DFT results

Crystal  Symmetry  System  Theory  Remark  Result  experiment
BeSiSb2  I-42d  (102)-oriented surface  r2SCAN+rVV10  -  specific surface energy 0.98 J/m²  -
HfOS  P213  (201) surface  r2SCAN  -  specific surface energy 1.14 J/m²  -
Mg3Cr2Si3O12 garnet  -  -  r2SCAN+U  the crystal is unstable  −ΔE_rxn with H2O(s) 2.05 eV per molecule  -
InAs  Pbam  -  G0W0 with spin-orbit coupling  -  calculated band gap 0.29 eV  InAs (F-43m): band gap 0.41 eV (12 K, photoluminescence)
KNiGa4As2  R-3m  -  PBEsol  -  ΔE_f -0.38 eV per atom  -
As2SeS2  Pmn21  -  r2SCAN+rVV10  -  exfoliation energy normalised by in-plane area 16.3 meV/Å²  -
RuB  P-6m2  -  r2SCAN  -  compression modulus 326 GPa  bulk modulus 261 GPa (powder)
α-Ta2C  -  (01-12)-oriented surface  r2SCAN  -  specific surface energy 3.15 J/m²  -
Be7SiN6  Pmm2  temperature: 300  Boltzmann equation in PET-MAD, on a structure that the potential relaxed and DFT didn't  -  relative weight of the Wigner coherence term in κ_lat at 300 K (BTE with an ML interatomic potential) 1.38 %; four-phonon scattering fraction for heat-carrying phonons at 300 K (BTE, MLIP) 4.4 %; phonon MFP at 50% of cumulative κ_L at 300 K from the Boltzmann transport equation with an MLIP 47.1 nm; a-axis lattice thermal conductivity at 300 K (BTE, machine-learned potential) 61.76 W/mK; MLIP-BTE κ_l ∥ b at 300 K 33.87 W/mK; c-axis lattice thermal conductivity at 300 K from the Boltzmann transport equation with a machine-learned potential 28.57 W/mK  -
CaNb2O6  P-3  -  r2SCAN+U  -  compression modulus 106 GPa  -
Sc2Nb4C3N3  P-3m1  -  r2SCAN  -  ΔE_f -1.27 eV per atom  -
W5ReC6  P-62m  (11-21) surface  r2SCAN  -  specific surface energy 3.90 J/m²  -
monazite-type CaSO4  -  -  r2SCAN+rVV10  -  ΔE_f -2.44 eV per atom  CaSO4 (anhydrite, Cmcm): formation enthalpy -1434.5 kJ/mol, or -2.4779 eV/atom (298 K)
TiSn3O8  Cmmm  -  DD-r2SCANH with spin-orbit coupling  -  calculated band gap 4.50 eV  -
AlSbO4  I41md  -  r2SCAN  -  lattice thermal conductivity along the a axis at 300 K from the Boltzmann transport equation with r2SCAN 28.42 W/mK; lattice contribution to the thermal conductivity along b at 300 K (Boltzmann transport, r2SCAN meta-GGA) 28.42 W/mK; phonon thermal conductivity along the c axis at 300 K from r2SCAN Boltzmann transport calculations 31.66 W/mK; mean free path above which phonons carry half of the heat at 300 K (Boltzmann transport, r²SCAN) 84.6 nm; isotopically pure average lattice thermal conductivity at 300 K (r2SCAN, BTE) 29.72 W/mK; four-phonon scattering rate of heat-carrying phonons normalized to their total rate at 300 K (Boltzmann equation, r2SCAN functional) 2.0 %  -
MgCu6Ga6  Immm  (101)-oriented surface  r2SCAN  -  specific surface energy 1.00 J/m²  -
Ti2Nb2C3Cl2  R3m  -  r2SCAN  -  r2SCAN Fermi-surface spread of the superconducting gap Δ_k, including any spin-orbit correction 88 %; intrinsic London penetration depth from r²SCAN, with any correction for spin-orbit coupling 86 nm; coherence length ξ of the defect-free superconductor from r2SCAN, with any correction for spin-orbit interaction 327 nm; λ⟨ω²⟩ (r2SCAN, with any SOC correction) 796 meV²; r2SCAN logarithmically averaged phonon energy ħω_log, with the spin-orbit coupling correction if any 32.3 meV  -
ZnC2  P42/mnm  -  r2SCAN  -  calculated density 4.03 g/cm3; formation energy with respect to competing phases 863 meV atom⁻¹; cohesive energy per atom 4.70 eV per atom  -
stibnite Sb2S3  Pnma  -  r2SCAN+rVV10  -  V/N 24.7 Å3/atom  volume 24.36 Å³/atom (diffraction)
LiCuSe  F-43m  temperature: 300  Boltzmann equation in r2SCAN  -  mean phonon Γ/ω (r2SCAN, 300 K) 5.9 %  -
V2O3  Ibca  -  r2SCAN+U  -  net spin moment 0.00 μB/atom  -
MgZr3N4  Pm-3m  -  r2SCAN  -  modulus of elasticity in shear 176 GPa; Young's modulus (Y) 426 GPa  -
CaMg  Pm-3m  -  phonons alone in r2SCAN, at 300 K  -  electron mean free path λ at 300 K (r2SCAN) 13.5 nm  -
ReB3  P-6m2  -  PBEsol  -  modulus of elasticity in shear 243 GPa; Young's modulus (Y) 588 GPa  -